Calculated properties

- NaPbFe2O6 in Fm-3m: DFT-r2SCAN volume 10.7 Å³/atom
- rhombohedral FeF3 in R-3c: DFT-HSE06 volume 14.0 Å³/atom [experiment: volume 12.98 Å³/atom (diffraction)]
- tetragonal SrMnSi₂O₆ in I4/m: r2SCAN+U volume 13.9 Å³/atom
- cubic Sr₂MnGeO₆ in Fm3̄m: r2SCAN+U volume 11.0 Å³/atom